Simulation summary

[HSE06 hybrid DFT] chalcopyrite lithium aluminum telluride: magnetic moment = 0.00 Bohr magnetons per atom
[r²SCANh] triclinic CuHg8Zn7O16 in P-1 (remark: the magnetic order is undecided): magnetic moment = 0.03 Bohr magnetons per atom
[HSE06 hybrid DFT] orthorhombic SiSe (silicon monoselenide) in Cmc2_1: computed minimum direct band gap = 1.37 eV, computed band gap including spin-orbit coupling = 1.26 eV
[OFR2] tetragonal MnSi2 (manganese disilicide) in P4/mmm: magnetic moment = 0.00 Bohr magnetons per atom
[r²SCANh] trigonal BaCoTeO6 in P312: computed minimum direct band gap = 2.43 eV, computed band gap including spin-orbit coupling = 2.38 eV, ρ = 5.44 g/cc, E_compound − E_competing phases = 5 meV per atom
[r2SCAN meta-GGA] monoclinic RbC4O3N2H4Cl in P2_1/c: atomic volume = 12.9 Å3/atom
[the study of doping limits (r²SCAN, against HSE06's band edges)] monoclinic YCuTe2 in P2/m: upper limit of the Fermi level under n-type doping, measured down from the CBM = 0.499 eV, Fermi-level limit for hole doping, measured upward from the top of the valence band = -0.25 eV
[vdW-DF-cx] tsumoite (bismuth monotelluride): enthalpy of formation = -0.18 eV/atom; vs lab value: formation enthalpy = -34 kJ/mol (298 K, EMF of concentration cells)
[HSE06 with spin-orbit coupling where it matters, averaged at 300 K, over all directions] orthorhombic IrSbS in Pca2_1: average hole effective mass (HSE06) = 0.77 m₀
[HSE06 with spin-orbit coupling where it matters, averaged at 300 K, over all directions] CuCd2GaTe4 in I-42m: average hole effective mass (HSE06) = 0.46 m₀
[DFT (PBEsol)] tetragonal Re2Al in I4/mmm, (103) surface: surface energy γ = 3.02 J/m2
[RPBE] hexagonal ZrP in P63/mmc, (10-10) surface: RPBE adsorption energy of H = -0.53 eV, RPBE adsorption energy of Cl = -2.01 eV, hydrogen adsorption energy minus chlorine adsorption energy calculated with the RPBE functional = 1.48 eV
[RPBE] monoclinic HfZr4N in C2/c, (20-1) surface, slab: large: *CO adsorption energy ΔE from RPBE = -2.836 eV
[r2SCAN meta-GGA] tetragonal WAl in P4/nmm: bulk modulus B0 = 199 GPa
[r²SCAN+rVV10] trigonal Bi4GeTe7 in P-3m1, (0001) surface: ionisation energy I at the semilocal level = 5.11 eV, semilocal electron affinity χ = E_vac − EC = 4.31 eV
[r2SCAN meta-GGA] HfZr2Si2 in P4/mbm, (211) surface: ΔE_ads of undissociated CH4 at the r²SCAN level = -0.49 eV